Within PET-OMat-S (machine-learned potential), Mg4Si3GeN8 in P1 is found to have a V/N of 11.1 Å³/atom. The (0 1 0) face of SnMgO2 in P21/m (3.5 Å slab) was studied in HSE06@PBE, where its calculated bandgap energy equals 2.82 eV. The (11-20) face of KAgIn2Se2 in P-3m1 (6.1 Å slab) was studied in PBE, where its mean distance to the closest neighbouring atom equals 2.833 angstrom, its extent of the slab's atomic coordinates along the surface normal equals 4.775 angstrom and its shortest interatomic distance d_min equals 2.635 angstrom. Within PBE, Al substituting for Si in orthorhombic PtSi in Pnma (25% Al) is found to have an average DOS within approximately ±0.4 eV of the Fermi level of 0.206 states/eV per atom. The (11-20) face of GaAl4P4As in R3m (3.9 Å slab) was studied in PET-MAD-S 1.6+D3(BJ) (machine-learned potential), where its γ_surf equals 0.88 J m⁻². The (11-20) surface of wurtzite MgTe in P63mc (6.9 Å film) was studied in r²SCAN, where its mean distance to the closest neighbouring atom equals 2.739 angstrom, its extent of the slab's atomic coordinates along the surface normal equals 4.879 angstrom and its shortest interatomic distance d_min equals 2.715 angstrom. Within r²SCAN, neutral Zr_{Hf} in Hf2ZrSnO8 in Fmm2 (24-atom supercell, referenced to the pure elements) (remark: doubtful) is found to have an E_form of 0.30 eV. Within PBE, brezinaite (Cr3S4) in C2/m is found to have a shortest interatomic distance d_min of 2.361 angstrom. In7Sb7S7P2Te12 in R3 (two widely spaced dopants) was studied in r²SCAN+D3(BJ), where its calculated maximum gap around the Fermi energy equals 0.389 eV and its calculated HOMO-LUMO gap equals 0.000 eV. Within PBEsol, the (11-20) face of Cu2InAlO4 in P-3m1 (6.1 Å slab) is found to have an EA of 4.24 eV. Within PBE, Sr2MnSnO6 in P-3m1 is found to have a V/N of 14.6 Å³/atom. Within PBEsol, 2H delafossite CuInO2 is found to have a V/N of 13.7 Å³/atom. As measured, CuInO2 (R-3m) has a volume of 13.60 Å³/atom (diffraction). SnSi2GeO8 in C2 was studied in PBEsol, where its density ρ equals 3.385 g/cm3, its mean distance to the closest neighbouring atom equals 1.668 angstrom, its lattice constant a equals 7.137 angstrom, its b lattice parameter equals 7.121 angstrom, its lattice parameter c equals 7.250 angstrom and its β (conventional cell) equals 90.00 deg. Within LDA, the (1 1 0) face of Ti2HgSn in Pmmm (4.8 Å slab) is found to have an average DOS within approximately ±0.2 eV of the Fermi level of 1.281 states/eV per atom. Within PET-OMAD-S (machine-learned potential), ordered Sc0.5Ga0.5N in P4/mmm is found to have an alloy formation enthalpy from the Fm-3m parent compounds ScN and GaN of 88.25 meV per atom. Within LDA, the (0 1 0) face of CoFe in Cmmm (11.9 Å slab) (remark: doubtful: it includes the strain energy of another functional's geometry) is found to have a γ_surf of 2.88 J m⁻². A neutral Zr vacancy (4-fold site) in HfZr2TiO8 in I-4 (24-atom cell) was studied in PBEsol, where its average outward movement of the atoms coordinating the defect site equals 0.302 angstrom and its largest atomic shift in the host crystal equals 0.822 angstrom. Within PET-OMat-S (machine-learned potential), the (1 1 0) face of full-Heusler TaRu2Al (4.3 Å slab) is found to have a γ_surf of 2.50 J m⁻². Within rev-vdW-DF2, the (11-20) face of PdNiSi4 in R-3m (7.9 Å slab) (remark: doubtful: it includes the strain energy of another functional's geometry) is found to have a γ_surf of 1.04 J m⁻². Within PBE, a two-dimensional (2D) nanosheet of SnPtS4 in P2/m (2L) is found to have an EA of 4.87 eV. Pb_{Al} in ordered In0.5Al0.5N in R3m (on 1 of 7 sublattice sites) was studied in LDA (remark: doubtful), where its net spin magnetization integrated over the cell equals 0.926 Bohr magnetons. Within HSE03, the (010) surface of AgAlSSe in Cc (4.2 Å film) is found to have a calculated lowest direct bandgap of 3.748 eV. Cu3Zn2Pd in P-3m1 was studied in revPBE, where its formation enthalpy equals -0.16 eV/atom. Within LDA, MoReS4 in Cc (remark: doubtful: it includes the strain energy of another functional's geometry) is found to have a formation enthalpy of -0.86 eV/atom.